At the MACE-MPA-0 (machine-learned potential) level, the Sc-Cu-Au-In compound Sc₆CuAuIn₄ in I4/mmm, No. 139 (-3% biaxial strain in the (001) plane) shows an atomic volume of 20.9 Å^3/atom. According to SG4, ordered Mg₀.₈Zn₀.₂O in C2/m, No. 12 has an atomic volume of 9.4 Å^3/atom. At the DFT (r2SCAN) level, the Ba-Pt-Zn compound BaPt₄Zn in F4̄3m, No. 216 shows an atomic volume of 19.1 Å^3/atom. According to PET-MAD-S 1.6 (machine-learned potential), titanium gallium carbide (Ti₆Ga₂C) in P4/mmm, No. 123 (+2% uniaxial strain along [001]) has an atomic volume of 15.2 Å^3/atom. According to DFT (PBEsol), ZrMoSiGe in Pmm2, No. 25 has an atomic volume of 16.6 Å^3/atom. According to hybrid DFT (HSE06), ordered Mg₀.₂₅Cd₀.₇₅Se in C2/m, No. 12 has an atomic volume of 22.4 Å^3/atom. At the PET-OMat-S (machine-learned potential) level, Ba₂ScO₃F in P4/nmm, No. 129 (-2.4% uniaxial strain along [001]) shows an atomic volume of 17.2 Å^3/atom. According to DFT (LDA), ordered CaS₀.₈Se₀.₂ in C2/m, No. 12 has an atomic volume of 22.4 Å^3/atom. At the DFT (r2SCAN) level, the Mn-Fe-Al-Sn compound Mn₂Fe₄AlSn₅ in Immm, No. 71 shows an atomic volume of 18.0 Å^3/atom. According to r2SCAN+D3(BJ), Bi₂S₂Se in R3̄m, No. 166 (+1.6% uniaxial strain along [1-100]) has an atomic volume of 27.2 Å^3/atom. At the PET-OMAD-S (machine-learned potential) level, hexagonal Be₃N₂ shows an atomic volume of 6.8 Å^3/atom. In experiments on Be3N2 (Ia-3), the volume is 6.75 Å³/atom (diffraction). According to rVV10, GaSb₃STe₅ in R3m, No. 160 (at 4 GPa) has an atomic volume of 28.5 Å^3/atom.